FeNi3Cu4 intermetallic (No. 139) (under an applied pressure of 15 GPa) was studied in HSE06, where its theoretical electronic band gap equals 0.00 eV.
Within r²SCAN, Mn2Pd4InSn intermetallic (No. 166) (opposite spins on successive (0001) layers) is found to have a magnetic moment per atom of 0.00 μB/atom.
Within HSE06, Mg3Hg2S4Te (Imm2) is found to have a theoretical electronic band gap of 1.17 eV.
Within r²SCAN, Ni3Pt4Cu intermetallic (No. 123) (under an applied pressure of 5 GPa) is found to have a N(E) within ~0.2 eV of E_F of 0.847 states/eV per atom, a spin polarisation in the vicinity of the Fermi level of -56.90 % and a maximum site-projected spin moment of 0.988 Bohr magnetons.
Within PBEsol, V3WNi3Si5 (R3m) is found to have a ΔE_f of -0.15 eV per atom.
In experiments on Mg0.5Zn0.5O (alloy, P63mc), the band gap is 4.5 eV (film). ordered Mg0.5Zn0.5O (No. 160) was studied in DD-RSH-CAM, where its theoretical minimum vertical band gap equals 5.215 eV.
Ca2MgPd4Ga3 (P-4m2) was studied in PBEsol, where its ΔE_f equals -0.72 eV per atom.
In the lab, Kr (solid, Fm-3m) at ambient pressure shows an electron mass of 0.5 m_e (from Wannier series of methyl iodide impurity, impurity absorption spectra). Within MS0, Kr (No. 225) (under an applied pressure of 4 GPa) is found to have an electron effective mass m* of 0.40 m0.
Li2Ba2SbBi (No. 187) ([0001]–[11-20] shear strain: +1.5%) was studied in HSE06, where its average nearest-neighbor distance equals 3.114 Å, its minimum first-shell distance around Ba equals 3.627 Å and its longest Ba bond length in the first coordination shell equals 3.707 Å.
Within r²SCAN, NaCdCO3F (No. 187) (remark: doubtful) is found to have a hole effective mass (harmonic mean over directions) of 6.264 m0.
Within HSE06, VCr7 intermetallic (No. 139) (under an applied pressure of 2 GPa) is found to have a theoretical electronic band gap of 0.00 eV.
the potassium niobium nitride KNbN2 (No. 227) (in the KVN2 lattice) was studied in DD-r²SCANH, where its theoretical minimum vertical band gap equals 3.586 eV.